{"formula": "Zr6TiGeO16", "sg": "C2", "xc": "MACE-MPA-0 (machine-learned potential)", "volume [Å³ per atom]": 12}
{"formula": "Sc₂B₃N₅", "sg": "C2, monoclinic", "xc": "PET-MAD-S 1.6 (machine-learned potential)", "energy of formation [eV per atom]": -1.4}
{"formula": "RbMn2F5", "sg": "Imma", "xc": "PBE+U", "largest spin moment on one atom [μB]": 4.670}
{"formula": "In2Ga3AlN6", "sg": "P3m1", "xc": "r2SCANh", "calculated smallest direct gap [eV]": 1.475}
{"formula": "potassium bismuth oxide KBiO₂", "sg": "C2/c, monoclinic", "experiment": "volume 18.92 Å³/atom (diffraction)", "xc": "PET-MAD-S 1.6 (machine-learned potential)", "volume [Å³ per atom]": 19}
{"formula": "high quartz (SiO₂)", "case": "biaxially strained by -1.2% in the (101̄0) plane", "experiment": "unstrained SiO2 (P42/mnm): optical gap 8.75 eV (single crystal, 290 K, optical absorption threshold)", "xc": "BLYP", "calculated smallest direct gap [eV]": 6.010}
{"formula": "manganese cobalt nickel phosphide Mn₂CoNiP₂", "sg": "Pmn2₁, orthorhombic", "case": "biaxially strained by +3% in the (001) plane", "xc": "MACE-MPA-0 (machine-learned potential)", "energy relative to the unstrained cell [meV/atom]": 15.55, "mean in-plane stress, positive in tension [GPa]": 6.800}
{"formula": "magnesium tin oxide MgSn₅O₆", "sg": "Cm, monoclinic", "xc": "PBE", "remark": "doubtful", "mean electron mass [electron masses]": 0.44}
{"formula": "MgSiN₂", "sg": "R3m, rhombohedral", "xc": "PET-OMat-S (machine-learned potential)", "volume [Å³ per atom]": 11}
{"formula": "MgBa₂TeO₆", "sg": "Fm3̄m, cubic", "xc": "PBE", "lowest optical phonon at the zone centre (negative if imaginary) [cm⁻¹]": 116.9}
{"formula": "GeSi₅", "sg": "P31m, trigonal", "xc": "PBE", "density [g/cm³]": 2.809, "mean distance to the nearest neighbour [Å]": 2.375, "lattice constant a [Å]": 6.731, "lattice constant c [Å]": 6.420, "mean distance from the Ge site to its 4 nearest neighbours [Å]": 2.419}
{"formula": "ordered Zn₀.₂₅Cd₀.₂₅Hg₀.₅S₀.₅Te₀.₅", "sg": "P3m1, trigonal", "case": "biaxially strained by +2% in the (0001) plane", "xc": "LDA", "strain normal to the (0001) plane [%]": -1.512}